According to SevenNet-0 (machine-learned potential), cubic CsKV2N4 in F-43m has a vL (polycrystal) of 6.188 km/s, a transverse wave speed cT in a polycrystalline solid of 2.706 km/s and a Debye characteristic temperature from elastic data of 346.2 K.
According to GGA-PBEsol, CsSnClBr2 in Amm2 (remark: doubtful: the gap is so narrow that the bands may be inverted) has an effective mass of electrons of 0.06 m₀.
According to HSE06, cubic PtIn2 in Fm-3m has an electronic density of states near the Fermi level (within about 0.4 eV) of 0.328 states/eV per atom, a Hill shear modulus of 32.36 GPa, a Hill-averaged Young's modulus of 88.08 GPa, a C11 of 145.0 GPa, a C12 of 85.68 GPa and a C44 of 34.29 GPa.
According to LAK, orthorhombic TaTiCo2Pt2Al2 in Pmm2 (m/n superlattice, m = 1, n = 1) has a calculated bandgap of 0.00 eV.
According to r²SCAN, tetragonal SrCaGe2O6 in P4/mmm (m/n superlattice, m = 1, n = 1) has a volume of 10.7 Å³/atom.
According to HSE06, tetragonal Mo2CoNi in I4/mmm has a calculated bandgap of 0.00 eV.
At the HSE06 level, hexagonal CsMnBr3 in P63/mmc (remark: not the ground state) shows an a of 7.779 Å, a length of lattice vector c of 6.607 Å, a calculated density of 4.102 g/cm3, an average nearest-neighbor distance of 2.938 Å and an average distance between Mn and its 6 nearest neighbours of 2.700 Å. In the lab, it shows a = 7.618, c = 6.519 Å (powder X-ray diffraction) and a density of 4.33 g/cm³ (CsNiCl3 type, X-ray density).
According to GGA-PBEsol, orthorhombic Nb2Mo4Co3Ru3 in Pmm2 (m/n superlattice, m = 2, n = 2) has an average distance between Co and its 12 nearest neighbours of 2.680 Å.
According to HSE06+D3(BJ), 1T-TaS2 has a calculated bandgap of 0.00 eV.
At the PBEsol+SOC level, rhombohedral SmInTeSe in R3m (m/n superlattice, m = 1, n = 1) shows a magnetization M of 1.35 μB/atom.
At the r2SCAN+D3(BJ) level, a sheet of InGaSe2 (two layers, turned 180°, Se over Se) shows an a of 3.874 Å, an average nearest-neighbor distance of 2.555 Å, a z_max − z_min of the atomic positions of 14.03 Å and an interlayer separation d (center to center) of 8.950 Å.
At the OFR2 level, trigonal Ce2O3 in P-3m1 shows a calculated bandgap of 0.00 eV. In the lab, it shows a band gap of 2.4 eV (optical measurement).
At the MACE-MPA-0 (machine-learned potential) level, cubic CaLaGa4 in F-43m shows a formation energy of -0.52 eV per atom.
According to SevenNet-l3i5 (machine-learned potential), SnSiO4 in Cmmm has a formation energy of -2.00 eV per atom.
At the TM level, V6RhGa in Pm-3 shows a volume of 13.4 Å³/atom.
According to LDA, hexagonal TiMgGa in P63/mmc has an electronic density of states near the Fermi level (within about 0.4 eV) of 0.645 states/eV per atom.
At the HSE06 level, rhombohedral BaLaNO in R3m shows a formation energy of -1.98 eV per atom.
According to r²SCAN, YbPdSb in F-43m (remark: doubtful) has an electronic density of states near the Fermi level (within about 0.4 eV) of 5.468 states/eV per atom, a Hill-averaged Young's modulus of 92.40 GPa, a C44 of 34.33 GPa, a transverse wave speed cT in a polycrystalline solid of 1.936 km/s and a Debye characteristic temperature from elastic data of 224.6 K.
At the GGA-PBEsol level, TiRhCu in Cmcm shows an electronic density of states near the Fermi level (within about 0.4 eV) of 0.532 states/eV per atom.
At the PBEsol0 level, rocksalt ZnO in Fm-3m shows a Hill shear modulus of 82.35 GPa, a C44 of 98.97 GPa, a Poisson's ratio νH in the Hill approximation of 0.293, a vL (polycrystal) of 6.298 km/s, a transverse wave speed cT in a polycrystalline solid of 3.407 km/s and a Debye characteristic temperature from elastic data of 534.0 K. When ZnO (P63mc) is measured, the transverse speed of sound is 2835 m/s (ceramic, microwave sintered, extrapolated to zero porosity, ultrasonic velocity). When ZnO (hexagonal, point group 6mm, P63mc) is measured, the longitudinal speed of sound is 6.4 km/s (single crystal, extensional mode). When ZnO (wurtzite, P63mc) is measured, the Poisson's ratio is 0.353 (Voigt average from measured single-crystal stiffnesses). When ZnO (zincite, P63mc) is measured, the shear modulus is 44.2 GPa (polycrystal, 298 K, 99% dense, ultrasonic interferometry) and the Debye temperature is 410 K (from elastic constants).
At the optB88-vdW level, Y2Pt4PbGe in P-3m1 (1 + 1 superlattice) shows an electronic density of states near the Fermi level (within about 0.4 eV) of 0.469 states/eV per atom.
At the EAM (force field) level, PtMg3 in Pm-3m shows a compression modulus of 60 GPa.
According to rSCAN, orthorhombic ordered Ta3Al0.5Ga0.5 in Amm2 (m/n superlattice, m = 1, n = 1) has a volume of 17.2 Å³/atom.
According to rVV10, orthorhombic CoNi3Se2S2 in Cmm2 (m/n superlattice, m = 1, n = 1) has a calculated bandgap of 0.00 eV.